Simulation summary

Ca4HfNb3N8 [R-3m], neutral vacant Nb site (Va_Nb), 32-atom host supercell / DFT-PBEsol (remark: doubtful: this method may have relaxed the cell to another structure than the given one) / DOS near EF (about ±0.4 eV) 0.267 states/eV per atom
Ta5W2 [R-3m] / r2SCAN+SOC / DOS near EF (about ±0.4 eV) 0.914 states/eV per atom
FeB [Cmcm] / DFT-HSE06 / DOS near EF (about ±0.4 eV) 0.240 states/eV per atom / degree of spin polarisation around EF -20.80 % / maximum spin magnetic moment on a single atom 3.004 μ_B; vs experiment: FeB (Pnma): ordered moment = 1.1 μB (for Fe, 4 K, magnetisation)
B1 ZrC, B substitutional on C (B_C), on 1 of 16 sublattice sites / DFT-HSE06 / DOS near EF (about ±0.4 eV) 0.144 states/eV per atom